Computed values

Formula	Symmetry	Case	Theory	Remark	Result	measured
Lu$_{2}$TeS	P6$_{3}$/mmc, No. 194	-	SCAN+rVV10	-	electronic DOS in a window of about ±0.2 eV centered on the Fermi energy 0.224 states/eV per atom; E − E(R-3m) -49.50 meV atom⁻¹	-
MoIrCo3Ni3	P-4m2	-	DFT-PBEsol	-	formation energy from the elements 0.03 eV per atom	-
KYIn2Cl6	R3	+4.5% shear strain between [1-100] and [0001]	DFT-PBEsol	-	direction-averaged hole mass m$_{h}$ (harmonic mean) 2.688 m0; ΔE vs. the undeformed cell 1.162 meV atom⁻¹; τ 0.252 GPa	-
Ge3SnC6	R3m	-	r2SCAN+rVV10	-	formation energy from the elements 0.81 eV per atom	-
Zr2SbP	P63/mmc	-	DFT-r2SCAN	-	formation energy from the elements -1.29 eV per atom	-
D019 GaFe$_{3}$	-	-	DFT-PBEsol	-	mean atomic volume 11.6 Å^3/atom	GaFe3 (Pm-3m): volume 12.67 Å³/atom (diffraction)
Zn$_{3}$HgS$_{4}$	P3m1, No. 156	-1% (0001) biaxial strain	TASK	-	electron band mass 0.24 m0	-
Cr$_{5}$MgBa$_{4}$O$_{15}$	P2/m, No. 10	-	DFT-r2SCAN	-	calculated k-mesh bandgap (can be wider than the actual bandgap, values under 0.1 eV given as 0) 0.00 eV	-
C$_{28}$H$_{18}$P$_{6}$	P-1, No. 2	-	rVV10	doubtful: it relaxed to a cell whose proportions differ from the given one's by over 8%	electron band mass 0.57 m0	-
CTe2	Pbcn	-	DFT (LDA)	doubtful	electron band mass 0.67 m0	-
In$_{5}$C$_{3}$N	P6$_{3}$mc, No. 186	-	DFT-PBEsol	-	minimum optical phonon frequency ω$_{min}$ at the Γ point (imaginary modes negative) 32.25 cm^-1	-
FeSn$_{2}$ (iron distannide)	Fddd, No. 70	FM	AM05	doubtful: it includes the strain energy of another functional's geometry	formation energy from the elements -0.05 eV per atom	-
Mo2Ag2CoAl3	P4mm	-	DFT-PBEsol	-	compression modulus 157 GPa	-
In5GaSb6	C222	-	DFT-PBEsol	-	calculated energy band gap 0.00 eV	-
Fe2Al	P-3m1	-	DFT (LDA)	-	mean atomic volume 11.3 Å^3/atom	-
AlSb (aluminum antimonide)	Pa-3, No. 205	-	WC	-	formation energy from the elements -0.06 eV per atom	AlSb (F-43m): formation enthalpy -50.4 kJ/mol (298 K)
In$_{3}$Au$_{2}$Sc$_{2}$	C2/m, No. 12	-	PET-MAD-S 1.6 (machine-learned potential)	-	mean atomic volume 21.8 Å^3/atom	-
Pt$_{2}$VSSe$_{5}$	P3m1, No. 156	↑↓↑↓ spin stacking of (10-10) planes	r2SCAN+rVV10	doubtful: it includes the strain energy of another functional's geometry	energy relative to the ferromagnetically initialized configuration 41.76 meV per V atom	-
Al$_{5}$MoTi$_{6}$	Cmmm, No. 65	-	EAM (force field)	-	minimum optical phonon frequency ω$_{min}$ at the Γ point (imaginary modes negative) 20.38 cm^-1	-
Cs4TlSb3	Pmm2	-	SG4	doubtful: it includes the strain energy of another functional's geometry	formation energy from the elements -0.32 eV per atom	-
Co$_{4}$N (tetracobalt nitride)	Pm-3m, No. 221	(001)-plane biaxial strain: +2.25%, cell clamped out of plane	PBEsol+SOC	-	calculated energy band gap 0.00 eV	-
Hf$_{5}$BSn$_{3}$	P6$_{3}$/mcm, No. 193	-	SevenNet-0 (machine-learned potential)	without LO-TO splitting	highest-frequency Γ mode without LO–TO splitting 415 cm^-1	-
Ga2TeSe	Ima2	+3% biaxial strain in the (001) plane, other dimensions held	DFT-HSE06	-	calculated minimum direct band gap 0.724 eV; ΔE vs. the undeformed cell 8.763 meV atom⁻¹; avg. in-plane stress (+ = tension) 1.716 GPa	GaTe0.5Se0.5 (alloy, monoclinic, C2/m): band gap 1.8 eV (nanostructure, photoluminescence)
InAgGeS₄	I-4	-	DFT-r2SCAN	-	electron band mass 0.26 m0	-